Calculated properties

compound, symmetry, system, method, result, experiment
AgKO, F-43m, -, GGA-PBE, D_calc 4.700 g/cm3; average nearest-neighbour interatomic distance 2.654 Å; lattice parameter along the a axis 6.130 Å; mean distance between the silver site and the 4 closest atoms 2.654 Å, "AgKO (tetragonal, I-4): density 4.01 g/cm³ (directly measured density)"
Hf4C3N, Pm-3m, -, GGA-PBEsol, D_calc 13.12 g/cm3; average nearest-neighbour interatomic distance 2.295 Å; lattice parameter along the a axis 4.590 Å; mean distance between the hafnium site and the 6 closest atoms 2.295 Å, -
Nb5TaC6, Pmm2, -, GGA-PBEsol, D_calc 8.760 g/cm3; average nearest-neighbour interatomic distance 2.254 Å; lattice parameter along the a axis 3.027 Å; cell parameter along the b axis 8.579 Å; unit cell dimension c 5.237 Å; mean distance between the carbon site and the 6 closest atoms 2.257 Å, -
NiMnCl4, P4/nbm, -, GGA-PBEsol, D_calc 3.710 g/cm3; average nearest-neighbour interatomic distance 2.303 Å; lattice parameter along the a axis 6.246 Å; unit cell dimension c 5.861 Å; average distance from the Cl site to the atoms in its nearest-neighbour shell 2.228 Å, -
W2NbHfO8, C2/m, -, GGA-PBE, D_calc 8.916 g/cm3; average nearest-neighbour interatomic distance 2.019 Å; lattice parameter along the a axis 9.960 Å; cell parameter along the b axis 5.767 Å; unit cell dimension c 4.975 Å; interaxial angle β in the conventional cell 90.93 °, -
SnMgO2, P4mm, -, r2SCAN+D3(BJ), D_calc 4.204 g/cm3; average nearest-neighbour interatomic distance 2.036 Å, -
hexagonal diamond Sn, P63/mmc, -, GGA-PBE, D_calc 5.369 g/cm3; average nearest-neighbour interatomic distance 2.875 Å; lattice parameter along the a axis 4.691 Å; unit cell dimension c 7.708 Å; mean distance between the tin site and the 4 closest atoms 2.878 Å, "Sn (β (white), I41/amd): density 7.31 g/cm³ (293 K)"
NaTaO3, R-3, -, GGA-PBE, D_calc 6.263 g/cm3; average nearest-neighbour interatomic distance 2.025 Å; lattice parameter along the a axis 5.387 Å; unit cell dimension c 15.95 Å; mean distance between the sodium site and the 6 closest atoms 2.457 Å, "NaTaO3 (perovskite type, Pnma): density 7.119 g/cm³ (X-ray cell volume)"
VOF (vanadium(III) oxyfluoride), Pnma, -, DFT-LDA, D_calc 5.100 g/cm3; average nearest-neighbour interatomic distance 1.991 Å; lattice parameter along the a axis 6.947 Å; cell parameter along the b axis 3.177 Å; unit cell dimension c 5.071 Å; minimum pair distance r_min around V sites 1.960 Å, "VOF (rutile, P42/mnm): density 4.46 g/cm³ (directly observed density)"
AgSbS2 (silver antimony sulfide), R3m, -, r²SCAN, D_calc 4.742 g/cm3; average nearest-neighbour interatomic distance 2.524 Å; lattice parameter along the a axis 4.551 Å; unit cell dimension c 17.21 Å; mean distance between the silver site and the 4 closest atoms 2.653 Å, "AgSbS2 (miargyrite, C2/c): density 5.25 g/cm³ (specific gravity of mineral)"
CdHgZn2S4, P3m1, P3m1 order with 10% unlike pairs, r²SCAN, D_calc 5.265 g/cm3; average nearest-neighbour interatomic distance 2.407 Å; lattice parameter along the a axis 3.967 Å; unit cell dimension c 26.47 Å, -
RuCuBC, Amm2, -, GGA-PBEsol, D_calc 8.685 g/cm3; average nearest-neighbour interatomic distance 1.877 Å; lattice parameter along the a axis 2.730 Å; cell parameter along the b axis 3.513 Å; unit cell dimension c 7.474 Å; mean distance between the ruthenium site and the 7 closest atoms 2.293 Å, -
hafnium nickel tin half-Heusler, -, -, DFT-LDA, D_calc 10.98 g/cm3; average nearest-neighbour interatomic distance 2.595 Å; lattice parameter along the a axis 5.994 Å; mean distance between the nickel site and the 8 closest atoms 2.595 Å, "density 10.5 g/cm³ (AgAsMg type, powder, X-ray density), a = 6.083 Å (diffraction)"
Ge2S3Se, P3m1, -, PBE+D3(BJ), D_calc 4.441 g/cm3; average nearest-neighbour interatomic distance 2.446 Å; lattice parameter along the a axis 3.455 Å; unit cell dimension c 11.59 Å; mean distance between the germanium site and the 6 closest atoms 2.455 Å, -
NaK2Cl3, P3m1, "P3m1 ordering, 33% unlike pairs", GGA-PBE, D_calc 1.974 g/cm3; average nearest-neighbour interatomic distance 3.044 Å, -
Li2BC2, I4/mmm, -, GGA-PBE, D_calc 1.646 g/cm3; average nearest-neighbour interatomic distance 1.736 Å; lattice parameter along the a axis 2.890 Å; unit cell dimension c 11.77 Å; mean distance between the lithium site and the 5 closest atoms 2.187 Å, -
WReS3Se, P3m1, -, PBE+D3(BJ), D_calc 8.475 g/cm3; average nearest-neighbour interatomic distance 2.420 Å; lattice parameter along the a axis 3.177 Å; unit cell dimension c 24.44 Å; mean distance between the tungsten site and the 6 closest atoms 2.440 Å, -
B2 CaCd, Pm-3m, -, GGA-PBEsol, D_calc 4.721 g/cm3; average nearest-neighbour interatomic distance 3.266 Å; lattice parameter along the a axis 3.771 Å; mean distance between the cadmium site and the 10 closest atoms 3.367 Å, a = 3.83 Å (bcc)
VZrO4, Pmc2_1, -, GGA-PBEsol, D_calc 3.275 g/cm3; average nearest-neighbour interatomic distance 1.866 Å; lattice parameter along the a axis 3.845 Å; cell parameter along the b axis 9.224 Å; unit cell dimension c 5.895 Å; mean distance between the zirconium site and the 5 closest atoms 2.021 Å, -
cubic perovskite potassium magnesium fluoride, Pm-3m, -, GGA-PBE, D_calc 3.002 g/cm3; average nearest-neighbour interatomic distance 2.195 Å; lattice parameter along the a axis 4.053 Å; mean distance between the potassium site and the 12 closest atoms 2.866 Å, "density 3.188 g/cm³ (cubic perovskite, 293 K, X-ray density), a = 3.98 Å (perovskite)"
AgSbTeSe, R3m, -, r²SCAN, D_calc 6.962 g/cm3; average nearest-neighbour interatomic distance 2.918 Å; lattice parameter along the a axis 4.225 Å; unit cell dimension c 20.19 Å; mean distance between the silver site and the 6 closest atoms 2.936 Å, -
PbAs2Se2Te2, R-3m, -, rVV10, D_calc 6.402 g/cm3; average nearest-neighbour interatomic distance 2.918 Å; lattice parameter along the a axis 4.151 Å; unit cell dimension c 40.16 Å; mean distance between the selenium site and the 6 closest atoms 3.004 Å, -
GaCuC2O6, R-3, -, GGA-PBE, D_calc 4.244 g/cm3; average nearest-neighbour interatomic distance 1.470 Å; lattice parameter along the a axis 4.690 Å; unit cell dimension c 15.61 Å; mean distance between the gallium site and the 6 closest atoms 2.019 Å, -
InGaAs2, P3m1, -, GGA-PBE, D_calc 5.198 g/cm3; average nearest-neighbour interatomic distance 2.543 Å; lattice parameter along the a axis 4.212 Å; unit cell dimension c 6.954 Å; mean distance between the arsenic site and the 4 closest atoms 2.590 Å, -
Ag3Ni, Pnnm, -, GGA-PBE, D_calc 9.882 g/cm3; average nearest-neighbour interatomic distance 2.742 Å; lattice parameter along the a axis 4.841 Å; cell parameter along the b axis 9.275 Å; unit cell dimension c 2.861 Å; mean distance between the nickel site and the 12 closest atoms 2.820 Å, -
GaAuSTe, Pm, -, GGA-PBE, D_calc 6.254 g/cm3; average nearest-neighbour interatomic distance 2.500 Å; lattice parameter along the a axis 6.729 Å; cell parameter along the b axis 3.845 Å; unit cell dimension c 8.836 Å; interaxial angle β in the conventional cell 98.00 °, -
AgCu2Al3, P4/mmm, -, GGA-PBEsol, D_calc 6.192 g/cm3; average nearest-neighbour interatomic distance 2.619 Å; lattice parameter along the a axis 2.820 Å; unit cell dimension c 10.65 Å; mean distance between the silver site and the 14 closest atoms 2.961 Å, -
GeZr2O6, C222, -, GGA-PBE, D_calc 2.853 g/cm3; average nearest-neighbour interatomic distance 1.849 Å; lattice parameter along the a axis 6.104 Å; cell parameter along the b axis 10.18 Å; unit cell dimension c 6.578 Å; mean distance between the zirconium site and the 4 closest atoms 1.963 Å, -
V2TaN3, P-6m2, -, GGA-PBEsol, D_calc 9.797 g/cm3; average nearest-neighbour interatomic distance 2.090 Å; lattice parameter along the a axis 2.799 Å; unit cell dimension c 8.114 Å; mean distance between the vanadium site and the 6 closest atoms 2.072 Å, -
SbNbAs2Cl2, P-6m2, -, PBE+D3(BJ), D_calc 5.793 g/cm3, -
SnZrO4, Pc, -, GGA-PBE, D_calc 6.217 g/cm3; average nearest-neighbour interatomic distance 2.053 Å; lattice parameter along the a axis 5.211 Å; cell parameter along the b axis 5.072 Å; unit cell dimension c 5.556 Å; interaxial angle β in the conventional cell 94.79 °, -
rock-salt barium sulfide, -, ε_biax = +1.5% in the (001) plane, GGA-PBEsol, D_calc 4.261 g/cm3; average nearest-neighbour interatomic distance 3.166 Å; shortest bond length from S to its first coordination sphere 3.166 Å; maximum distance from S to its first-shell neighbors 3.229 Å; (001) out-of-plane strain -0.467 %, unstrained BaS (Fm-3m): density 4.25 g/cm³